SiS2 (P21/c), +0.5% biaxial strain in the (100) plane by revPBE+D3(BJ) => theoretical band gap E_g 2.60 eV
VSSe, sheet, +0.5% biaxial strain in its plane by PET-OMat-S (machine-learned potential) => wavenumber of the lowest-lying optical phonon at the Brillouin zone centre (negative if imaginary) 154.0 cm⁻¹
TaSiC2 (P3m1) by PBE => cell length a 3.217 Å, lattice constant c 16.66 Å, density ρ 7.776 g/cm³, average nearest-neighbor distance 1.969 Å, shortest center-to-vertex distance in the Si coordination polyhedron 1.925 Å, longest Si–X distance (X = first-shell neighbor) 1.972 Å
ReRh (P4/mmm) by PET-OMAD-S (machine-learned potential) => modulus of rigidity (Hill average) 183.0 GPa, E_Hill 462.1 GPa, elastic stiffness coefficient c11 640.7 GPa, elastic stiffness coefficient c12 137.3 GPa, elastic stiffness coefficient c13 216.4 GPa, elastic stiffness coefficient c33 498.7 GPa
AgAl (P-6m2) by PBEsol => wavenumber of the lowest-lying optical phonon at the Brillouin zone centre (negative if imaginary) 135.3 cm⁻¹
TaHfSe4 (P2/m) by rSCAN => DOS near E_F (about ±0.2 eV) 0.343 states/eV per atom
IrMoO5 (Amm2), +1.6% biaxial strain in the (001) plane, other dimensions held by SevenNet-0 (machine-learned potential) => ΔE vs. the undeformed cell 10.08 meV per atom, average in-plane stress (tensile positive) 7.021 GPa
Zn2HfZrO6 (Fm-3m) by r2SCAN => enthalpy of formation -2.10 eV atom⁻¹
Ga6N5As (R32) by r2SCAN+rVV10 => hole effective mass (harmonic mean over directions) 0.316 m_0
TiTa5Ru6 (P2/m), -3% biaxial strain in the (010) plane by AM05 => DOS near E_F (about ±0.4 eV) 0.618 states/eV per atom
GeSi7C8 (R3m) by GFN1-xTB (tight binding) => electron band mass 0.62 m_0
Ti2GaP3 (P-6m2) by LDA (remark: doubtful: the cell is unstable against strain in DFT) => elastic stiffness coefficient c11 196.1 GPa, elastic stiffness coefficient c12 62.16 GPa, elastic stiffness coefficient c13 102.5 GPa, elastic stiffness coefficient c33 189.3 GPa, elastic stiffness coefficient c44 -31.05 GPa
PtGe3Se3Te (P4/mmm), +1% uniaxial strain along [110] by BLYP (remark: doubtful) => DOS near E_F (about ±0.2 eV) 0.225 states/eV per atom
ZnPtF6 (R-3) by GW (G0W0 from PBE) => theoretical band gap E_g 5.12 eV
CuInO2 (P4mm) by LDA => average volume per atom 11.5 Å³ per atom; vs lab value: CuInO2 (R-3m): volume = 13.60 Å³/atom (diffraction)
Mg2SiSe6S, 2D slab, +0.75% biaxial strain in its plane by PW91 (remark: doubtful: the cells may differ in a second way, such as a distortion that only some of them made, so their differences needn't come from the stated change) => theoretical band gap E_g 0.82 eV
CaMgSeTe (R3m) by LDA (VWN) => hole effective mass (harmonic mean over directions) 0.362 m_0
BaPbZr2O6 (Pmm2), +3% biaxial strain in the (001) plane, other dimensions held by LDA => average nearest-neighbor distance 2.199 Å, shortest center-to-vertex distance in the O coordination polyhedron 2.015 Å, longest O–X distance (X = first-shell neighbor) 2.156 Å
CdSn5S6 (Cmm2) by LDA => average volume per atom 23.2 Å³ per atom
Fe21In2B6 (Fm-3m) by PBE => enthalpy of formation -0.14 eV atom⁻¹
rutile SnO2 (P42/mnm), -1.5% biaxial strain in the (001) plane by PBE => average volume per atom 12.3 Å³ per atom; vs lab value: unstrained SnO2 (P42/mnm): volume = 11.92 Å³/atom (diffraction)
Bi6Te5Se (P3m1), -3% biaxial strain in the (0001) plane by LDA (remark: doubtful: it includes the strain energy of another functional's geometry) => ΔE vs. the undeformed cell 9.085 meV per atom
ice VIII (H2O) (I41/amd) by PBE+D3(BJ) => theoretical band gap E_g 5.37 eV; vs lab value: H2O (ice, P63/mmc): optical gap = 7.4 eV (ultraviolet absorption edge)
Sc2Ge2Te5 (P-3m1), -3% biaxial strain in the (0001) plane by GW (G0W0 from PBE) => theoretical band gap E_g 0.86 eV
wurtzite InP (P63mc) by revTPSS => average volume per atom 25.9 Å³ per atom; vs lab value: InP (F-43m): volume = 25.27 Å³/atom (diffraction)
ZrCS (C2/m), +2% biaxial strain in the (001) plane by r2SCAN => theoretical band gap E_g 0.00 eV
Sn3Ge2 (P4/mbm), +0.5% uniaxial strain along [110] by AM05 => DOS near E_F (about ±0.2 eV) 0.469 states/eV per atom
Ca2ZrTiO6 (Amm2) by SevenNet-l3i5 (machine-learned potential) (remark: doubtful: it relaxed to a cell whose proportions differ from the given one's by over 8%; without LO-TO splitting) => top zone-centre optical mode 789 cm⁻¹
TiTaO4 (P-421m), -0.75% biaxial strain in the (001) plane by SCAN => largest local magnetic moment (spin contribution) 0.824 μ_B
Pt3PdGeSi3 (Pm), +3% biaxial strain in the (100) plane by r2SCAN => longest Si–X distance (X = first-shell neighbor) 2.958 Å, strain perpendicular to the (100) plane -2.546 %
Co3GeSi4 (R3) by MACE-MPA-0 (machine-learned potential) (remark: doubtful: it relaxed to a cell whose proportions differ from the given one's by over 8%) => enthalpy of formation -0.08 eV atom⁻¹
HfLiTeSe (R3m), at 8 GPa by revTPSS => DOS near E_F (about ±0.2 eV) 0.368 states/eV per atom, Fermi-surface average of v_F 5.668 10⁵ m/s